{"formula": "rhombohedral NaBiSTe", "sg": "R3m, #160", "xc": "SevenNet-0 (machine-learned potential)", "bulk elastic modulus [GPa]": 28}
{"formula": "rhombohedral Pb2CdSnTe4", "sg": "R3m, #160", "xc": "DFT-PBEsol", "cell length a [Å]": 4.465, "lattice constant c [Å]": 43.34, "calculated density [g/cm^3]": 7.694, "average distance from each atom to its closest neighbor [Å]": 3.120}
{"formula": "tetragonal InAlPAs", "sg": "I41md, #109", "xc": "MS2", "remark": "doubtful: it includes the strain energy of another functional's geometry", "formation energy per atom [eV/atom]": -0.15}
{"formula": "paramontroseite VO2", "case": "ε_[001] = +2%, uniaxial", "xc": "DFT (r2SCAN)", "calculated band gap Eg [eV]": 0.00, "measured": "unstrained VO2 (phase not stated): band gap = 0.67 eV (semiconducting state, below transition)"}
{"formula": "tetragonal Cu3Bi", "sg": "I4/mmm, #139", "case": "using the Ni3Bi cell parameters", "xc": "PET-OMat-S (machine-learned potential)", "G_VRH [GPa]": 18.12, "Hill Young's modulus EH [GPa]": 52.47, "elastic constant C11 [GPa]": 202.3, "elastic constant C12 [GPa]": 131.7, "elastic constant C13 [GPa]": 157.1, "elastic constant C33 [GPa]": 213.6}
{"formula": "AuAl", "sg": "P213", "xc": "hybrid DFT (HSE06)", "calculated band gap Eg [eV]": 0.00, "measured": "AuAl (phase not stated): band gap = 0 eV (metallic, no gap)"}
{"formula": "trigonal Hf3SSeTe4", "sg": "P3m1, #156", "case": "ε_biax = +1.6% in the (0001) plane", "xc": "HSE06+D3(BJ)", "near-Fermi-level density of states (DOS, window half-width ≈ 0.2 eV) [states/eV per atom]": 0.060}
{"formula": "tetragonal Mg2GeO4", "sg": "I-42d, #122", "case": "ε_biax = +1.5% in the (001) plane", "xc": "DFT (r2SCAN)", "volume [Å³/atom]": 12.2, "measured": "unstrained Mg2GeO4 (Fd-3m): volume = 10.01 Å³/atom (diffraction)"}
{"formula": "HfNiGa", "sg": "P-62m", "case": "+1% uniaxial strain along [0001]", "xc": "DFT (r2SCAN)", "volume [Å³/atom]": 15.1}
{"formula": "cubic CuAg7", "sg": "Fm-3m, #225", "xc": "EAM (force field)", "bulk elastic modulus [GPa]": 106}
{"formula": "hexagonal InB2N3", "sg": "P63/m, #176", "xc": "M08-SO", "calculated direct band gap [eV]": 5.600}
{"formula": "orthorhombic CSe2", "sg": "Cmce, #64", "xc": "HISS", "calculated band gap Eg [eV]": 3.43}
{"formula": "tetragonal ScNb4Fe5", "sg": "P4/mmm, #123", "case": "ε_[100] = -1.2%, uniaxial", "xc": "DFT (r2SCAN)", "near-Fermi-level density of states (DOS, window half-width ≈ 0.2 eV) [states/eV per atom]": 0.684, "electron spin polarization in an energy window around EF [%]": 55.16, "largest single-site spin moment (m_max) [Bohr magnetons]": 1.644}
{"formula": "orthorhombic Ba3SiSe", "sg": "Imma, #74", "xc": "TM", "calculated direct band gap [eV]": 0.331}
{"formula": "orthorhombic In6P4SbAs", "sg": "C222, #21", "xc": "DFT (r2SCAN)", "volume [Å³/atom]": 27.6}
{"formula": "orthorhombic In4BPAs4", "sg": "Imm2, #44", "xc": "hybrid DFT (HSE06)", "calculated band gap Eg [eV]": 0.44}
{"formula": "orthorhombic Pt3Cu5", "sg": "Cmmm, #65", "xc": "DFT-PBEsol", "volume [Å³/atom]": 12.8}
{"formula": "monoclinic CO2", "sg": "C2/c, #15", "xc": "rVV10", "effective mass of electrons [m_e]": 0.70}
{"formula": "orthorhombic Mg2TiO4", "sg": "Imma, #74", "case": "ε_biax = -2.4% in the (010) plane", "xc": "r²SCAN0", "calculated direct band gap [eV]": 6.173}
{"formula": "WCr2PtC", "sg": "P4/mmm", "xc": "PBEsol+DMFT", "calculated band gap Eg [eV]": 0.00}
{"formula": "tetragonal Y2RePt3Si4", "sg": "P-4m2, #115", "case": "ε_biax = +4.5% in the (001) plane", "xc": "DFT (LDA)", "near-Fermi-level density of states (DOS, window half-width ≈ 0.2 eV) [states/eV per atom]": 0.409}
{"formula": "monoclinic TiVPtS6", "sg": "Cm, #8", "xc": "rev-vdW-DF2", "largest single-site spin moment (m_max) [Bohr magnetons]": 0.930}
{"formula": "WSSe", "case": "atomically thin sheet", "xc": "GFN1-xTB (tight binding)", "mean 2D Young's modulus [N/m]": 110.5}
{"formula": "tetragonal Ti2NiLi5", "sg": "I4/mmm, #139", "xc": "AM05", "calculated band gap Eg [eV]": 0.00}